{"compound": "magnesium zinc oxide Mg3ZnO4", "space_group": "Pm-3m, no. 221", "system": "-3% biaxial strain in the (001) plane", "method": "LDA (VWN)", "conduction-band effective mass [m_0]": 0.29}
{"compound": "GaBP2", "space_group": "P-4m2", "system": "on the lattice of GaBAs2", "method": "HSE06 hybrid DFT", "calculated direct gap Eg,dir [eV]": 1.749}
{"compound": "intermetallic Mo3Ni", "space_group": "Pm-3m, no. 221", "method": "DFT (PBE)", "DOS within ~0.2 eV of EF [states/eV per atom]": 0.851, "mean Fermi speed [10⁵ m/s]": 5.206}
{"compound": "half-Heusler lithium magnesium nitride", "observed": "LiMgN (alloy, Fm-3m): band gap 3.3 eV", "method": "HSE06 hybrid DFT", "calculated electronic band gap [eV]": 3.54}
{"compound": "Ruddlesden-Popper barium orthostannate", "observed": "a = 4.146, c = 13.29 Å (powder X-ray diffraction); Ba2SnO4 (I4/mmm): density 6.4 g/cm³ (nanostructure, experimental, nanocrystalline powder, hydrostatic in toluene)", "method": "r2SCAN meta-GGA", "unit-cell edge length a [angstrom]": 4.161, "lattice constant c [angstrom]": 13.32, "density [g/cm³]": 6.586, "mean nearest-neighbour (NN) spacing [angstrom]": 2.236}
{"compound": "hexagonal chromium disilicide", "observed": "smallest direct gap 0.67 eV (optical absorption)", "method": "r2SCAN meta-GGA", "calculated direct gap Eg,dir [eV]": 0.787}
{"compound": "D022 hafnium trialuminide", "method": "RPBE", "volume per atom [Å3/atom]": 17.7}
{"compound": "zirconium tantalum silicide ZrTaSi2", "space_group": "R-3m, no. 166", "method": "DFT (PBE)", "remark": "doubtful: it includes the strain energy of another functional's geometry", "E_f [eV atom⁻¹]": -0.40}